Simulation summary

* diopside (CaMgSi2O6) (space group No. 15): r2SCAN formation enthalpy -3.20 eV atom⁻¹; vs expt.: formation enthalpy -3206.2 kJ/mol (diopside, 298 K)
* BaSn5 (space group P6/mmm): r2SCAN formation enthalpy -0.28 eV atom⁻¹
* orthorhombic LaFeO3 (space group Pnma): r2SCAN+D3 formation enthalpy -2.83 eV atom⁻¹; vs expt.: formation enthalpy -1374 kJ/mol (298 K)
* phenacite (Be2SiO4): PBE+D3 formation enthalpy -2.79 eV atom⁻¹; vs expt.: formation enthalpy -2145.6 kJ/mol (298 K)
* tetragonal gamma-LiAlO2: r2SCAN formation enthalpy -2.96 eV atom⁻¹; vs expt.: formation enthalpy -1190 kJ/mol (298 K, Kubaschewski's thermochemical tables)
* calcite-type MgCO3: SCAN formation enthalpy -2.26 eV atom⁻¹; vs expt.: formation enthalpy -1112 kJ/mol (298.15 K, reversed phase equilibrium)
* C15b ZrNi5: MS2 formation enthalpy -0.32 eV atom⁻¹; vs expt.: formation enthalpy -209.9 kJ/mol (powder, calorimetry)
* tetragonal lanthanum gold germanide LaAu2Ge2 (space group No. 139): r2SCAN+D4 formation enthalpy -0.65 eV atom⁻¹